Computed values

compound & space group & case & functional & result & expt. \\
\hline
W3Ca2O8 & Cm & - & r2SCAN+U & volumetric mass density 7.69 g cm⁻³; decomposition energy ΔE_d (compound minus competing phases) 170 meV/atom & - \\
RhSe2 & Pnma & - & DFT (r2SCAN) & atomic volume 19.7 Å^3/atom & RhSe2 (Pa-3): volume 17.84 Å³/atom (diffraction) \\
SrBaC3 & C2/m & - & PBEsol-1/2 & E_g^dir − E_g (PBEsol-1/2) 0.00 eV & - \\
SmTiO2N & Pc & (010) surface & the study of adsorption in HSE06+D4 (starting from r2SCAN's structures) & ΔE_ads(CO) at the HSE06-D4 level -0.51 eV & - \\